At the MACE-MPA-0 (machine-learned potential) level, lutetium niobate in Cmmm, no. 65 shows a volume of 13.1 Å^3/atom. At the DFT (PBE) level, CdGa2Se4 in Fmm2 shows a volume of 26.9 Å^3/atom. When CdGa2Se4 (I-4) is measured, the volume is 25.28 Å³/atom (diffraction). According to r2SCAN meta-GGA, LaY in P6̄m2, no. 187 has a volume of 35.5 Å^3/atom. According to DFT-LDA, ε-gallium selenide has a volume of 23.4 Å^3/atom. Experimentally, it has a volume of 24.14 Å³/atom (diffraction). According to DFT-LDA, ordered Mg₀.₂₅Cd₀.₇₅Te in P3m1, no. 156 (+3% [112̄0] uniaxial strain) has a volume of 33.2 Å^3/atom. At the SevenNet-0 (machine-learned potential) level, Cd2SeTe in Pmc21 shows a volume of 33.1 Å^3/atom. At the DFT (PBE) level, NaLiBi₂F₁₂ in R3̄m, no. 166 shows a volume of 18.8 Å^3/atom. According to LAK, MgSiPAs in R3m (+1.5% biaxial strain in the (0001) plane) has a volume of 23.4 Å^3/atom. According to PET-MAD-S 1.6+D3(BJ) (machine-learned potential), antifluorite magnesium germanide in Fm3̄m, no. 225 has a volume of 21.1 Å^3/atom. At the DFT (PBE) level, AgNO3 in R3m shows a volume of 13.4 Å^3/atom. Measurements on AgNO3 (Pbca) find a volume of 12.97 Å³/atom (diffraction). According to PET-MAD-S 1.6 (machine-learned potential), NbRu₂Ti in Fm3̄m, no. 225 has a volume of 15.4 Å^3/atom. According to revPBE, Pb₂CGe in R3m, no. 160 has a volume of 26.6 Å^3/atom. At the DFT (PBEsol) level, MgCu₃O₄ in P3m1, no. 156 shows a volume of 11.3 Å^3/atom. According to DFT (PBE), ordered AlP₀.₈As₀.₂ in I4̄m2, no. 119 has a volume of 21.4 Å^3/atom. At the DFT (PBEsol) level, CaBGeN in P4/nmm, no. 129 shows a volume of 13.8 Å^3/atom. According to DFT-LDA, B2 ruthenium aluminide in Pm3̄m, no. 221 has a volume of 12.9 Å^3/atom. As measured, it has a volume of 13.39 Å³/atom (diffraction). At the DFT (PBEsol) level, ordered Ba₀.₂₅Ca₀.₇₅O in C2/m, no. 12 ((010) biaxial strain, ε = -0.75%) shows a volume of 15.3 Å^3/atom. According to DFT-LDA, HgCdSeTe in R3m, no. 160 has a volume of 24.4 Å^3/atom. According to SevenNet-0+D3(BJ) (machine-learned potential), HfZrGeSiO₈ in I4̄, no. 82 has a volume of 10.2 Å^3/atom. At the DFT (PBE) level, SrHfSb2Te2 in P4mm shows a volume of 29.1 Å^3/atom. At the SevenNet-l3i5+D3(BJ) (machine-learned potential) level, Ga₂AlN₃ in P3m1, no. 156 shows a volume of 11.1 Å^3/atom. According to PBE+D3(BJ), TiPS₃ in R3̄, no. 148 ((0001) biaxial strain, ε = -2%) has a volume of 17.7 Å^3/atom. According to DFT (PBEsol), In2GaAlS6 in R3 has a volume of 19.7 Å^3/atom. According to PET-MAD-S 1.6 (machine-learned potential), Si₅C₃ in Cm, no. 8 has a volume of 12.2 Å^3/atom.